Compound	Space group	Case	Theory	Result	experiment
CsTlBr<sub>3</sub>	Fm-3m	-	DFT-LDA	formation energy -1.4 eV/atom	-
fluorite-type CoSi<sub>2</sub>	-	+2% biaxial strain in the (001) plane	GFN1-xTB (tight binding)	volume 14 Å³/atom	unstrained CoSi2 (Fm-3m): volume = 12.87 Å³/atom (diffraction)
SbGa2AlP4	P-4m2	-	PBEsol+D3(BJ)	calculated band gap 0.0 eV	-
NaCuAl<sub>2</sub>O<sub>4</sub>	P-6m2	-	SevenNet-l3i5 (machine-learned potential)	formation energy -2.2 eV/atom	-